Calculated properties

[HSE06@PBE] monoclinic BiSbTe3 (P21/m, No. 11), two-dimensional crystal, 1L: electron affinity = 4.03 eV
[PBEsol+D3] rhombohedral CdHgSSe (11-20) (R3m, No. 160), film 8.6 angstroms in thickness: electron affinity = 4.71 eV
[rev-vdW-DF2] rhombohedral GeSb2Se4 (R3m, No. 160), two-dimensional crystal, 1L (remark: doubtful): electron affinity = 4.98 eV
[PBE0@PBE] α-GeSe (Pnma), sheet, 2 layers: electron affinity = 3.13 eV [experiment: GeSe (Pnma): electron affinity = 4.27 eV (ionisation energy less the band gap)]